First-principles data

* GeZr3O8 (Amm2): DFT-PBE E_f -2.8 eV atom⁻¹
* ZrTaSi2 (Pmmm): PET-OMAD-S (machine-learned potential) lowest zone-center optical phonon frequency (negative if imaginary) -97.57 cm-1
* cubic KTaO3: DFT-PBEsol E_f -2.8 eV atom⁻¹ [experimental value: formation enthalpy = -1408 kJ/mol, or -2.919 eV/atom (perovskite, powder, calorimetry)]
* orthorhombic PtSi (Pnma), +1% uniaxial strain along [010]: DFT-PBEsol electronic DOS in a window of about ±0.2 eV centered on the Fermi energy 0.226 states/eV per atom, E_strained − E_unstrained 0.841 meV atom⁻¹, tension-positive uniaxial stress 1.711 GPa
* Hf4Si3Ge (P2/m): DFT-r2SCAN average volume per atom 18 Å3/atom
* GaAlN2 (P3m1), P3m1 order with 17% unlike pairs: DFT-PBE energy per atom referenced to the P3m1-ordered phase with 33% unlike pairs -0.877 meV atom⁻¹
* Ba2ScVN4 (P4mm), -3.6% biaxial strain in the (100) plane, other dimensions held: PET-OMAD-S (machine-learned potential) E_strained − E_unstrained 29.65 meV atom⁻¹, average in-plane stress (tensile positive) -8.940 GPa
* Pb2HfSnO6 (I4/m): mBJ computed lowest direct bandgap 3.583 eV